Simulation summary

[PET-OMAD-S (machine-learned potential)] intermetallic Ag2Al3 (P-3m1): volume = 17.6 Å³ per atom
[GFN1-xTB (tight binding)] NbMoWReSe8 (Pmm2), (010) plane strained biaxially by +1.5%: density of states within about 0.4 eV of the Fermi level = 0.501 states/eV per atom, energy relative to the unstrained cell = 3.431 meV/atom, mean in-plane stress, positive in tension = 1.749 GPa
[DFT (LDA)] Co4SiGe (Pmn2_1): density of states within about 0.4 eV of the Fermi level = 1.153 states/eV per atom, spin polarisation near the Fermi level = -9.01 %, largest spin moment on one atom = 0.327 μB
[MS-B86bl] MoO3-II: theoretical smallest direct gap = 3.004 eV [observed: MoO3 (orthorhombic alpha-MoO3, Pnma): smallest direct gap = 3.2 eV (nanostructure, diffuse reflectance spectroscopy)]
[DFT-r2SCAN] Hf2NiCu3AlGa (P3m1), at 7.5 GPa: density of states within about 0.4 eV of the Fermi level = 0.381 states/eV per atom
[DFT-HSE06] calcium iridium oxide CaIrO3 (P6_322), (0001) plane strained biaxially by +1.5%: density of states within about 0.2 eV of the Fermi level = 0.391 states/eV per atom, mean in-plane stress, positive in tension = 2.922 GPa
[DFT-PBEsol] TiPtGa (P63/mmc): formation energy = -0.86 eV per atom
[RPA@r2SCAN] Zr4AlSiC2 (P-6m2): formation energy = -0.80 eV per atom
[DFT-PBEsol] intermetallic Fe5Co5PtNi (Imm2), (001) plane strained biaxially by +1%: density of states within about 0.4 eV of the Fermi level = 0.863 states/eV per atom, spin polarisation near the Fermi level = -59.48 %, largest spin moment on one atom = 2.879 μB, energy relative to the unstrained cell = 0.712 meV/atom, mean in-plane stress, positive in tension = 1.005 GPa
[SevenNet-l3i5 (machine-learned potential)] Sn5C4O (R-3m) (remark: without LO-TO splitting): highest zone-center phonon frequency = 408 cm⁻¹
[DFT-PBEsol] lead cadmium selenide PbCdSe2 (Pmc2_1): extinction coefficient at 193 nm = 1.782
[DFT-r2SCAN] rock salt ZnO, -0.5% strain applied along the [111] axis (remark: doubtful): hole mass (harmonic mean over directions) = 0.779 m_e [observed: unstrained ZnO (wurtzite, P63mc): hole mass = 0.59 m_e]
[vdW-DF2] scandium rhodium germanide ScRhGe (P-62m), +0.8% strain applied along the [11-20] axis: density of states within about 0.2 eV of the Fermi level = 0.426 states/eV per atom
[WC] intermetallic ZrAg3 (Pm-3m): density of states within about 0.2 eV of the Fermi level = 1.472 states/eV per atom, mean Fermi velocity = 2.551 10⁵ m/s
[PET-OMat-S+D3(BJ) (machine-learned potential)] Zr2TiPd2Ni2As4 (Pm), (001) plane strained biaxially by +1.5%: energy relative to the unstrained cell = 5.274 meV/atom, mean in-plane stress, positive in tension = 3.387 GPa
[DFT-HSE06] barium lead zirconium oxide Ba2PbZr3O9 (C2), +3.6% (100) biaxial strain, out-of-plane dimension fixed: theoretical band gap = 4.65 eV
[vdW-DF2] tin selenide SnSe (I4/mmm): theoretical smallest direct gap = 1.032 eV [observed: SnSe (Pnma): smallest direct gap = 1.3 eV]
[vdW-DF2] niobium germanide NbGe2 (I4/mmm), (001) plane strained biaxially by -1.5%: volume = 17.8 Å³ per atom
[DFT-PBEsol] Cu3AgNb4O12 (P1) (remark: doubtful): hole mass (harmonic mean over directions) = 2.803 m_e
[MACE-MPA-0 (machine-learned potential)] NiCu2Al4 (Cmmm) (remark: without LO-TO splitting): highest zone-center phonon frequency = 348 cm⁻¹
[DFT-r2SCAN] BaCaMg4Sb4 (Cmmm): volume = 29.6 Å³ per atom
[DFT-PBEsol] MnCu2 (Cmcm): density of states within about 0.4 eV of the Fermi level = 0.418 states/eV per atom, spin polarisation near the Fermi level = -13.62 %, largest spin moment on one atom = 3.456 μB
[DFT-r2SCAN] intermetallic Mg7Zn (P-6m2) (remark: doubtful): density of states within about 0.2 eV of the Fermi level = 0.285 states/eV per atom
[DFT-HSE06] intermetallic Ag7Cu3 (C2/m), at 12 gigapascals: volume = 14.6 Å³ per atom